Calculated properties

* Hf4AlN3 (hafnium aluminum nitride) [P6_3/mmc], (0001) biaxial strain, ε = +1%: PET-MAD-S 1.6 (machine-learned potential) volume 13.8 Å^3/atom
* Pt3PdSi2 [Amm2], -2% biaxial strain in the (010) plane: DFT-PBEsol volume 14.1 Å^3/atom
* beta-Ga2O3 [C2/m], (100) biaxial strain, ε = +1%: DFT-PBEsol volume 10.7 Å^3/atom; vs observed: unstrained Ga2O3 (C2/m): volume = 10.44 Å³/atom (273 K, diffraction)
* MgCdZnO3 (magnesium cadmium zinc oxide) [P3m1]: DFT-PBEsol volume 13.2 Å^3/atom
* Ba2ZrSnO6 (barium zirconium tin oxide) [P4/mmm], uniaxial [001] strain of -1.5%: rigid-ion Morse (force field) volume 14.3 Å^3/atom
* Pb4Sn2S4TeSe [Amm2], -0.5% biaxial strain in the (001) plane: DFT-PBE volume 29.5 Å^3/atom
* BaO2STi [Pm]: SevenNet-0 (machine-learned potential) volume 18.3 Å^3/atom
* Y3ScO6 (yttrium scandium oxide) [R3]: MACE-MPA-0 (machine-learned potential) volume 15.2 Å^3/atom